Calculated properties

compound & symmetry & method & result & measured \\
\hline
chromium gallium carbide (Cr$_{2}$GaC) & No. 194 & OFR2 & lattice constant a 2.847 Å; c lattice constant 12.352 Å & a = 2.898, c = 12.651 Å (Cr2AlC type) \\
pyrochlore Y2Ti2O7 & Fd-3m & RPBE & lattice constant a 10.239 Å & a = 10.097 Å (303 K, powder XRD) \\